Simulation summary

DFT-PBEsol predicts that monoclinic PdPtGeSi (No. 6) (-3.6% [001] uniaxial strain) has an electronic density of states near the Fermi level (within about 0.4 eV) of 0.279 states/eV per atom.

LDA+U gives hexagonal MoVP2F2 (No. 187) a magnetic moment per atom of 0.02 μ_B/atom.

PBE+D3(BJ) predicts that orthorhombic ordered WS0.5Se1.5 (No. 31) ((001) biaxial strain, ε = -2.25%) has a mean atomic volume of 18.6 Å3/atom.

PBE+D3 predicts that NaCl-type lutetium monosulfide has a mean atomic volume of 19.0 Å3/atom. Experiment gives it a volume of 18.82 Å³/atom (diffraction).